Calculated properties

Ti2MoNi in P4/mmm | r2SCAN meta-GGA | imaginary dielectric function ε$_2$ (interband only) at 3 eV 18 | imaginary dielectric function ε$_2$ (interband only) at 5 eV 10
orthorhombic Cu$_2$AgZn in Pmmn | r2SCAN meta-GGA | ε$_1$ at 633 nm -20 | imaginary part of the relative permittivity at 633 nm 6.4
C4H12Cu2F4N2O4 in C2/c | r2SCAN+rVV10 | stiffness matrix element C$_{44}$ 14.0 GPa | stiffness matrix element C$_{55}$ 8.4 GPa | stiffness matrix element C$_{66}$ 7.1 GPa | stiffness matrix element C$_{15}$ 8.4 GPa | stiffness matrix element C$_{25}$ 7.7 GPa | stiffness matrix element C$_{35}$ 6.9 GPa
Sc5PS5 in C2/m | r2SCAN meta-GGA | hyperbolic window width 0.00 eV | avg. Im ε$_{inter}$ for λ from 800 to 2500 nm 5.6
rhombohedral BaNiRh$_2$ in R3m | r2SCAN meta-GGA | bulk modulus B 83 GPa
trigonal W$_2$Mo in P$\bar{3}$m1 | r2SCAN meta-GGA | maximum ρλ over the transport axes 7.99 ×10⁻¹⁶ Ω m²
monoclinic LiLa$_2$WO$_6$ in P2$_1$/c | HSE06 hybrid DFT | theoretical minimum direct band gap 1.74 eV
tetragonal Ti$_2$Co$_2$Pd in P4/mbm | r2SCAN meta-GGA | absolute value of eQV_zz/h at the cobalt nucleus 18.5 MHz | highest NQR transition frequency for Co 3.93 MHz | Pd-site V$_{zz}$ 5.88 ×10²¹ V/m² | asymmetry parameter η of the Pd EFG tensor 0.00 | absolute value of eQV_zz/h at the palladium nucleus 93.8 MHz | highest NQR transition frequency for Pd 28.1 MHz
orthorhombic ZrZn in Pnma | r2SCAN meta-GGA | volume per atom 18.6 A^3/atom [observed: ZrZn (Pm-3m): volume 18.56 Å³/atom (diffraction)]
tetragonal Ti$_2$FeNiIr$_2$In$_2$ in P$\bar{4}$m2 | r2SCAN meta-GGA | volume per atom 15.1 A^3/atom
hexagonal CaRh$_2$Zn$_3$ in P6/mmm | r2SCAN meta-GGA | d$_{NN}$(Rh–Zn) 2.52 Å | d$_{NN}$(Ca–Rh) 3.01 Å
hexagonal Pd$_3$Au$_3$InAl$_2$ in P$\bar{6}$2m | r2SCAN meta-GGA | ΔH$_f$ -0.48 eV per atom